Cd4HgSSe4 in R3m, rhombohedral, under biaxial strain of +1.6% in the (0001) plane by HSE06 → lattice constant a 4.382 Å, lattice constant c 52.13 Å, density 5.737 g/cm³, mean distance to the nearest neighbour 2.642 Å, shortest distance from Cd to its first shell of neighbours 2.558 Å, longest distance from Cd to its first shell of neighbours 2.670 Å
Pd4Si in Cmmm, orthorhombic by r2SCAN → lattice constant a 3.977 Å, lattice constant b 9.826 Å, lattice constant c 3.878 Å, density 9.945 g/cm³, mean distance to the nearest neighbour 2.418 Å; vs measured: Pd4Si (amorphous): density 10.3 g/cm³ (298 K)
Ba2LaNbO6 in R-3, rhombohedral by r2SCAN → lattice constant a 6.159 Å, lattice constant c 14.79 Å, density 6.177 g/cm³, mean distance to the nearest neighbour 2.184 Å
Pb4CdSTe4 in R-3m by HSE06 → lattice constant a 4.468 Å, lattice constant c 54.62 Å, density 7.827 g/cm³, mean distance to the nearest neighbour 3.117 Å, shortest distance from Te to its first shell of neighbours 3.062 Å, longest distance from Te to its first shell of neighbours 3.249 Å
Rb2HgO2 in I4/mmm, tetragonal, under biaxial strain of -1% in the (110) plane by PBEsol → lattice constant a 4.112 Å, lattice constant c 14.06 Å, density 5.640 g/cm³, mean distance to the nearest neighbour 2.270 Å, shortest distance from Rb to its first shell of neighbours 2.712 Å, longest distance from Rb to its first shell of neighbours 2.954 Å; vs measured: unstrained Rb2HgO2 (I4/mmm): a = 4.13, c = 14.19 Å (powder, diffraction)
double perovskite Ba2ScSbO6 by r2SCAN → lattice constant a 8.221 Å, density 6.424 g/cm³, mean distance to the nearest neighbour 2.191 Å, mean distance from Ba to its 12 nearest neighbours 2.907 Å; vs measured: a = 8.2 Å (powder X-ray diffraction); Ba2ScSbO6 (tetragonal): density 6.54 g/cm³
La3In2Ga in P-3m1, trigonal by PBEsol → lattice constant a 5.420 Å, lattice constant c 6.660 Å, density 7.018 g/cm³, mean distance to the nearest neighbour 3.290 Å
Si5C in Cm by r2SCAN → lattice constant a 6.233 Å, lattice constant b 3.597 Å, lattice constant c 8.976 Å, density 2.515 g/cm³, mean distance to the nearest neighbour 2.130 Å, mean distance from C to its 4 nearest neighbours 2.092 Å
KLiSnS2 in C2/m, at 2 GPa by HSE06 → lattice constant a 14.77 Å, lattice constant b 3.916 Å, lattice constant c 8.628 Å, density 3.107 g/cm³, mean distance to the nearest neighbour 2.527 Å, shortest distance from K to its first shell of neighbours 3.080 Å
MgLa2GeO6 in R-3, rhombohedral, at a pressure of 20 GPa by HSE06 → lattice constant a 5.338 Å, lattice constant c 12.88 Å, density 7.376 g/cm³, mean distance to the nearest neighbour 1.965 Å, shortest distance from La to its first shell of neighbours 2.402 Å, longest distance from La to its first shell of neighbours 2.402 Å
Y3ScIr4 in P4/mmm, tetragonal by r2SCAN → lattice constant a 3.297 Å, lattice constant c 14.00 Å, density 11.79 g/cm³, mean distance to the nearest neighbour 2.890 Å
CsCl-type CoSi by r2SCAN → lattice constant a 2.763 Å, density 6.852 g/cm³, mean distance to the nearest neighbour 2.393 Å; vs measured: CoSi (cubic, P213): density 6.65 g/cm³
L10 VPt by r2SCAN → lattice constant a 2.685 Å, lattice constant c 3.886 Å, density 14.59 g/cm³, mean distance to the nearest neighbour 2.685 Å; vs measured: a = 2.694, c = 3.88 Å (diffraction)
In4NAs3 in Amm2, orthorhombic, under biaxial strain of -0.75% in the (001) plane by r2SCAN → lattice constant a 4.077 Å, lattice constant b 8.220 Å, lattice constant c 11.78 Å, density 5.871 g/cm³, mean distance to the nearest neighbour 2.408 Å, shortest distance from As to its first shell of neighbours 2.551 Å
AlB2-type HfB2 in P6/mmm, +1% uniaxial strain along [1-100] by r2SCAN → lattice constant a 3.159 Å, lattice constant c 3.472 Å, density 11.13 g/cm³, mean distance to the nearest neighbour 2.046 Å, shortest distance from Hf to its first shell of neighbours 2.511 Å, longest distance from Hf to its first shell of neighbours 2.521 Å; vs measured: unstrained HfB2 (ZrB2 type, hexagonal, P6/mmm): a = 3.141, c = 3.47 Å (X-ray diffraction); unstrained HfB2 (hexagonal, P6/mmm): density 11.19 g/cm³ (theoretical density)
AlBP2 in P3m1, trigonal, at a pressure of 2.5 GPa by r2SCAN → lattice constant a 3.479 Å, lattice constant c 5.956 Å, density 2.652 g/cm³, mean distance to the nearest neighbour 2.075 Å, shortest distance from Al to its first shell of neighbours 2.247 Å, longest distance from Al to its first shell of neighbours 2.356 Å